| formula | symmetry | system | method | remark | result | measured |
|---|---|---|---|---|---|---|
| BaSr3Ti4O12 | Cm, #8 | - | r2SCAN meta-GGA | - | density 5.33 g/cm3; cohesive energy per atom 6.45 eV atom⁻¹ | - |
| LiN3 | C2/m | - | r2SCAN+rVV10 | - | volume per atom 10.4 A^3/atom | - |
| LiSn2As2 | R-3m, #166 | - | r2SCAN+rVV10 | - | heat of formation -0.31 eV atom⁻¹ | - |
| LiTe2Cl3 | C2/m, #12 | - | r2SCAN+D4 | - | lowest optical phonon frequency 24 cm^-1; highest Γ-point phonon frequency including LO–TO splitting 411 cm^-1; summed width of the hyperbolic frequency windows 245 cm^-1; lowest IR-active phonon frequency 24 cm^-1 | - |
| Mg2Ni | I4/mcm, #140 | - | r2SCAN meta-GGA | - | density 3.54 g/cm3; decomposition energy ΔEd (compound minus competing phases) -27 meV per atom; cohesive energy per atom 2.81 eV atom⁻¹; electronic density of states at the Fermi level N(EF) 0.32 per eV per atom | Mg2Ni (hexagonal, P6222): density 3.43 g/cm³ (calculated from unit cell) |
| RbKSe | Pnma, #62 | - | HSE06 hybrid DFT | - | computed lowest direct bandgap 3.00 eV | - |
| LaW3O9 | P-3m1, #164 | - | r2SCAN meta-GGA | - | volume per atom 13.4 A^3/atom | - |
| LaOI | P4/nmm, #129 | - | r2SCAN+D4 | - | minimum optical phonon frequency at q = 0 61 cm^-1; highest Γ-point phonon frequency including LO–TO splitting 522 cm^-1; smallest principal static dielectric constant 6.40 | - |
| Li2RhIr | P-6m2, #187 | - | r2SCAN meta-GGA | the magnetic order is undecided | maximum atomic magnetic moment μ_max 0.34 μB; magnetisation μ0M 0.06 T; absolute spin polarisation at the Fermi level 19 %; min(E_non-FM) − EFM 0.0 meV per magnetic atom | - |
| Y4Se3S3 | R32 | - | PBEsol, at 300 K with vibrations | - | atomic volume at 300 K with phonon contributions (PBEsol) 26.43 A^3/atom | - |
| Cs2HgO2 | I4/mmm, #139 | - | r2SCAN meta-GGA | - | density 5.82 g/cm3; decomposition energy ΔEd (compound minus competing phases) -238 meV per atom; cohesive energy per atom 2.66 eV atom⁻¹ | - |
| PbZrS2 | P63/mmc, #194 | - | DFT (PBEsol) | - | heat of formation -1.19 eV atom⁻¹ | - |
| Au2S | Pbcm, #57 | - | DD-r2SCANH with spin-orbit coupling | - | minimum direct energy gap less the fundamental gap with the dielectric-dependent hybrid DD-r²SCANH 0.00 eV | - |
| NaHoTi2O6 | Pbcm | - | r2SCAN meta-GGA | - | high-frequency dielectric constant 5.21; minimum optical phonon frequency at q = 0 63 cm^-1; highest Γ-point phonon frequency including LO–TO splitting 864 cm^-1; average frequency of the IR-active modes 139 cm^-1 | - |
| KTa(PO4)2 | C2/c | - | r2SCAN meta-GGA | - | B 30 GPa; modulus of elasticity in shear 24 GPa; E 56 GPa | - |
| SrLaN3 | P4/mmm | - | r2SCAN meta-GGA | - | computed band gap 0.00 eV | - |
| Li4(BH4)Cl3 | P63cm | - | r2SCAN meta-GGA | - | highest thin-film figure of merit for energy harvesting (e31,f²/ε) 1.8 GPa | - |
| Mg2CoMoO6 | R3 | - | r2SCAN+U | - | heat of formation -2.25 eV atom⁻¹ | - |
| BiAuO3 | Pnma, #62 | temperature: 300 | r2SCAN meta-GGA | - | largest principal value of the r2SCAN BTE lattice thermal conductivity tensor at 300 K 6.72 W/(m K); lattice thermal conductivity along the least conductive direction at 300 K (r2SCAN) 2.86 W/(m K); lattice thermal conductivity anisotropy κ_max/κ_min at 300 K (r2SCAN) 2.4; mean κ_lat at 300 K with no phonon–isotope scattering (r2SCAN phonon BTE) 4.70 W/(m K); mean relative phonon linewidth at 300 K (r2SCAN) 1.9 %; wave-like tunneling fraction of the lattice thermal conductivity at 300 K from the Boltzmann transport equation with r2SCAN 5 % | - |
| Mg3Ge | Fm-3m, #225 | - | DFT (PBEsol) | - | volume per atom 20.6 A^3/atom | - |
| GaSi2P | Pmm2 | - | r2SCAN meta-GGA | - | hole effective mass in the heaviest direction 0.54 m_e; splitting between the top two valence bands at the VBM 0.02 eV; minimum energy separation to the next conduction band for states near the CBM 0.15 eV; minimum splitting between the top two valence bands near the VBM 0.00 eV; energy of the lowest opposite-spin conduction state above the conduction band minimum 0.00 eV; splitting between the spin-up and spin-down valence band maxima 0.00 eV | - |
| BaPt3Ge | P4mm | - | anisotropic Eliashberg theory in PBEsol | - | superconducting critical temperature Tc (anisotropic Migdal–Eliashberg) 0.0 K | - |
| Li2MoF5 | C2/m, #12 | - | r2SCAN+U | - | maximum atomic magnetic moment μ_max 1.70 μB; magnetisation μ0M 0.00 T; min(E_non-FM) − EFM -54 meV per magnetic atom | - |
| NaSr4 | P63/mmc, #194 | - | r2SCAN meta-GGA | - | electron-phonon resistivity at 300 K 18.6 μΩ-cm | - |
| Tl2CaO2 | R-3m, #166 | - | r2SCAN meta-GGA | - | electron band mass 0.59 m_e | - |
| Ti4H3 | I-43d, #220 | - | r2SCAN meta-GGA | - | density 4.17 g/cm3; decomposition energy ΔEd (compound minus competing phases) 60 meV per atom; cohesive energy per atom 3.97 eV atom⁻¹; electronic density of states at the Fermi level N(EF) 0.66 per eV per atom | - |
| CaNiN | P42/mmc, #131 | - | r2SCAN meta-GGA | - | volume per atom 14.6 A^3/atom | volume 14.98 Å³/atom (diffraction) |
| Zn2Si2O3(PO4)2 | C2, #5 | pH: 7 | a Pourbaix diagram (r2SCAN, with tabulated energies of ions and oxides) | - | ΔG_pbx (pH 7, 1.23 V) 0.10 eV atom⁻¹; dissolved plus gaseous atom fraction on an O- and H-free basis (pH = 7, E = 1.23 V) 100 %; Pilling–Bedworth ratio for the O-containing solids formed at pH 7 and 1.23 V 0.0 | - |
| LiLa2SbO6 | R-3, #148 | - | r2SCAN meta-GGA | - | high-frequency dielectric constant ε∞ (r2SCAN) 4.24 | - |
| LiSbTe2 | Fd-3m, #227 | - | r2SCAN, of the electrons alone, at long wavelengths | - | optical index n 4.085; birefringence magnitude 0.000 | - |
| CaPb | Pm-3m, #221 | - | r2SCAN meta-GGA | - | density 6.82 g/cm3; decomposition energy ΔEd (compound minus competing phases) 23 meV per atom; cohesive energy per atom 3.09 eV atom⁻¹; electronic density of states at the Fermi level N(EF) 0.46 per eV per atom | - |
| I2O5 | P21/c, #14 | - | r2SCAN meta-GGA | - | high-frequency dielectric constant 4.80 | - |